Task: estimate the r²SCAN result for tin-site aluminum (Al_{Sn}) (site 2 of 4) in Sn₄GeSi₇ (No. 1) (substituted fraction x = 1/12).
Answer: mean density of states in a window of roughly ±0.4 eV centred on EF 0.061 states/eV per atom

Task: estimate the GGA-PBEsol result for Nb₄Ru (No. 12).
Answer: cell volume per atom 16.6 Å³/atom

Task: estimate the r²SCAN result for Pt₇In₃ (No. 2).
Answer: lattice constant a 4.078 Å, cell parameter along the b axis 5.726 Å and unit cell dimension c 7.550 Å

Task: estimate the GAM result for Zr substituting for La in Mg6La2Si3 (P31m) (1 in 12).
Answer: mean density of states in a window of roughly ±0.4 eV centred on EF 0.321 states/eV per atom

Q: What does HSE03 give for neutral interstitial boron (Bᵢ) in Pt₈Ag (No. 139) (periodic cell with 27 atoms)?
A: The mean density of states in a window of roughly ±0.4 eV centred on EF is 0.849 states/eV per atom.

Task: estimate the HSE result for potassium-site strontium (Sr_{K}) in Rb₃KCu₂P₂ (No. 6) (substituted fraction x = 1/6).
Answer: calculated largest eigenvalue gap in the neighborhood of the Fermi level 1.654 eV and calculated HOMO-LUMO gap 0.000 eV

Task: estimate the LDA result for the (010) surface of HfTa2C2 (Immm) (8.6 Å film) (remark: doubtful: it includes the strain energy of another functional's geometry).
Answer: surface energy 2.59 J m⁻²

Task: estimate the HSE result for Ba₂IrAuGe(110) surface (No. 129) (slab thickness = 6.5 Å).
Answer: calculated E_gap 0.00 eV

Task: estimate the GGA-PBEsol result for a neutral missing carbon atom (v_{C}) in Ta₄SnC₂As (No. 187) (32-atom supercell, elemental reference states).
Answer: defect formation energy 1.81 eV

Q: What does LDA give for a neutral copper antisite on the cadmium site (Cu_{Cd}) in stannite copper cadmium germanium sulfide (32-atom supercell, elemental reference states) (remark: doubtful: it includes the strain energy of another functional's geometry)?
A: The defect formation energy is 1.08 eV.

Task: estimate the HSE result for YB(100) surface (No. 63) (slab thickness = 7.0 Å).
Answer: calculated E_gap 0.00 eV

Task: estimate the LDA result for Ti₂Rh (No. 139) (remark: doubtful: it includes the strain energy of another functional's geometry).
Answer: heat of formation -0.62 eV/atom

Task: estimate the HISS+SOC result for SnPtO₄(110) surface (No. 109) (slab thickness = 6.9 Å).
Answer: E_vac − E_VBM 8.61 eV

Q: What does r²SCAN give for Ga₂I₃(110) surface (No. 14) (slab thickness = 10.2 Å) (remark: doubtful: it includes the strain energy of another functional's geometry)?
A: The surface energy is 0.23 J m⁻².

Task: estimate the MEAM (force field) result for MnFe (No. 164).
Answer: cell volume per atom 12.1 Å³/atom

Task: estimate the r²SCAN+D3(BJ)-ATM result for a neutral missing yttrium atom (v_{Y}) (next to 6 S) in Cs₂Y₂S₃Te (No. 156) (periodic cell with 32 atoms) (remark: doubtful: the moment doesn't fit the electron count, so bands are partly filled on this k-mesh).
Answer: total magnetic moment per cell 2.556 Bohr magnetons and maximum local spin moment 0.471 Bohr magnetons

Q: What does r²SCAN give for a thin film exposing the (110) face of NbRhAl₂ (film thickness ~8 Å, plane indexed on the ordered lattice, Ru replacing the outermost Al atoms)?
A: The calculated E_gap is 0.00 eV.

Task: estimate the GGA-PBEsol result for Sc₄ZrAg₅(110) surface (No. 123) (slab thickness = 4.7 Å).
Answer: work function φ 3.68 eV

Task: estimate the r²SCAN result for CrRh₂(001) surface (No. 141) (slab thickness = 22.6 Å) (remark: doubtful).
Answer: mean density of states in a window of roughly ±0.2 eV centred on EF 0.929 states/eV per atom, spin polarisation in the vicinity of the Fermi level 38.94 % and maximum local spin moment 3.395 Bohr magnetons

Task: estimate the r²SCAN+SOC result for rhodium-site iridium (Ir_{Rh}) in SrRhZnIn (No. 160) (substituted fraction x = 1/8).
Answer: mean density of states in a window of roughly ±0.4 eV centred on EF 0.515 states/eV per atom

Task: estimate the HSE result for Li substituting for Bi in Bi2Si3O9 (P63/m) (1 in 4).
Answer: calculated largest eigenvalue gap in the neighborhood of the Fermi level 2.867 eV and calculated HOMO-LUMO gap 1.881 eV

Q: What does r²SCAN give for a neutral germanium antisite on the aluminum site (Ge_{Al}) (11-fold site) in PdAl₆Ge₂ (No. 157) (27-atom supercell, elemental reference states) (remark: doubtful: it includes the strain energy of another functional's geometry)?
A: The defect formation energy is 0.61 eV.

Task: estimate the GGA-PBEsol result for rock-salt TiN (Fm-3m).
Answer: cell volume per atom 9.3 Å³/atom
When it is measured, the volume is 9.49 Å³/atom (diffraction).

Q: What does LDA give for AlSi6CGe6 (P1) (close pair)?
A: The calculated HOMO-LUMO gap is 0.000 eV.